Computed values

compound & symmetry & theory & result & expt. \\
\hline
BaPdGe2 & Pmmn & r²SCAN & CIELAB lightness L* 70; CIELAB a* 0.00; yellowness (b*) 1; metric chroma C*_ab 1 & - \\
Sc5SnTe5 & C2/m & r2SCAN+rVV10 & elastic stiffness constant C11 110 GPa; elastic stiffness constant C12 18.8 GPa; elastic stiffness constant C13 34.8 GPa; elastic stiffness constant C22 146 GPa; elastic stiffness constant C23 19.3 GPa; elastic stiffness constant C33 112 GPa & - \\
La2Mg4RuAg & Amm2 & r²SCAN & hyperbolic bandwidth 0.00 eV; mean imaginary dielectric constant ε₂ due to interband transitions at wavelengths of 800 to 2500 nm 37 & - \\
GeNbTe & P4/nmm & r2SCAN+rVV10 & mean net atomic charge of Ge from Bader analysis -0.44 e; mean net atomic charge of Nb from Bader analysis 1.13 e; mean net atomic charge of Te from Bader analysis -0.69 e & - \\
Sr3Zn3Al8 & Immm & r²SCAN & imaginary part of the interband dielectric function at 0.5 eV 73; imaginary part of the interband dielectric function at 0.75 eV 60; imaginary part of the interband dielectric function at 1 eV 43; imaginary part of the interband dielectric function at 1.25 eV 31; imaginary part of the interband dielectric function at 1.5 eV 27; imaginary part of the interband dielectric function at 2 eV 28 & - \\
NaAg2Br2Cl & Cmc21 & r2SCAN+rVV10 & hull distance 116 meV/atom; cohesion energy 2.85 eV/atom; mass per unit volume 4.07 g/cm3 & - \\
Mg3CuSn & Pmma & r²SCAN & atomic volume 20.4 Å³/atom & - \\
Y3Rh2AuZn3 & P-62m & r²SCAN & bare Drude plasma energy 3.58 eV; lowest bare plasma energy over all polarisations 2.84 eV; energy of the lowest plasmon mode 12.64 eV; localised surface plasmon Q factor (−ε_1/ε_2) for 633 nm light 0.19; α_s (opaque sample) 37 %; daylight transmittance of a 10 nm film 27 % & - \\
Sr3Sb2Te2S4 & R-3m & HSE06 & computed E_g (direct) 1.27 eV; computed band gap in the presence of spin-orbit coupling 1.03 eV; computed direct band gap with SOC 1.03 eV & - \\
BaGaNbO5 & C2/c & r²SCAN & hole effective mass along a direction 7° from [101] 2.7 m0; hole effective mass along a direction 11° from [10−1] 3.1 m0; effective mass of holes in the b direction 7.5 m0 & - \\
Co2VGa & Fm-3m & r²SCAN & atomic volume 11.7 Å³/atom & volume = 12.08 Å³/atom (diffraction) \\
TiMn2B2 & I4/mmm & r²SCAN & average Bader volume of Ti 9.2 Å3; average Bader volume of Mn 10.3 Å3; average Bader volume of B 10.3 Å3 & - \\